First-principles data

monoclinic SnSiO4 (P2) by mBJ => electron effective mass 0.65 m_e
hexagonal La2LuScO6 (P-6m2) by SevenNet-l3i5 (machine-learned potential) => shear modulus (Hill average) 56.68 GPa, Young's modulus (Hill average) 148.4 GPa, elastic constant C11 204.4 GPa, elastic constant C12 106.8 GPa, elastic constant C13 91.29 GPa, elastic constant C33 184.7 GPa
MnP-type ZrTe, +0.5% uniaxial strain along [100] by DFT-PBE => lattice constant a 7.446 Å, lattice constant b 3.777 Å, lattice constant c 6.989 Å, density 7.393 g/cm³, mean distance to the nearest neighbour 2.883 Å, shortest distance from Zr to its first shell of neighbours 2.883 Å [experimental value: ZrTe (Pnma): a = 7.391, b = 3.772, c = 6.943 Å (293 K, diffraction, on the paper's own axes)]
Mg2CdHgTe4 (Cm), +1.5% biaxial strain in the (001) plane by RPBE => hole mass (harmonic mean over directions) 0.255 m_e, energy relative to the unstrained cell 2.068 meV/atom, mean in-plane stress, positive in tension 0.597 GPa
rhombohedral TiTa2NbCo8 (R3m), +1.6% uniaxial strain along [0001] by DFT-PBEsol => mean transverse strain -0.377 %
orthorhombic B4N3As (Imm2) by PBE+D3(BJ) => volume 11 Å³/atom
monoclinic GaAlO3, +2.4% biaxial strain in the (010) plane by DFT-PBE => hole mass (harmonic mean over directions) 4.870 m_e, energy relative to the unstrained cell 13.41 meV/atom, mean in-plane stress, positive in tension 8.780 GPa
monoclinic TaPt4S10 (C2/m), -2% biaxial strain in the (100) plane by PBE+D3(BJ) => energy relative to the unstrained cell 5.767 meV/atom, mean in-plane stress, positive in tension -2.516 GPa
GaAlN2 (P3m1), P3m1 order with 33% unlike pairs by PET-MAD-S 1.6 (machine-learned potential) => volume 11 Å³/atom
Al4P3As (Pm), -1.5% biaxial strain in the (100) plane by HSE06@PBE => theoretical smallest direct gap 2.110 eV
ilmenite-type LiNbO3 (R-3) by HSE06@PBE => theoretical smallest direct gap 5.908 eV [experimental value: LiNbO3 (R3c): smallest direct gap = 3.8 eV (single crystal, optical absorption)]
orthorhombic K2LiVS4 (Fddd), +2% biaxial strain in the (001) plane by DFT-PBEsol => hole mass (harmonic mean over directions) 1.792 m_e, energy relative to the unstrained cell 1.693 meV/atom, mean in-plane stress, positive in tension 0.683 GPa
tetragonal SnWO5 (I4mm), at 3 GPa by HSE06@PBE => theoretical smallest direct gap 4.277 eV
tetragonal Al2AsP (P-4m2) by DFT (LDA) => theoretical band gap 1.1 eV
tetragonal LaC2 (I4/mmm), +1.6% uniaxial strain along [001], other dimensions held by DFT-PBEsol => density of states within about 0.2 eV of the Fermi level 0.343 states/eV per atom, mean Fermi velocity 7.305 10⁵ m/s, energy relative to the unstrained cell 4.105 meV/atom, uniaxial stress, positive in tension 5.394 GPa
BiScS3, ultrathin sheet by HSEsol => electron affinity 4.2 eV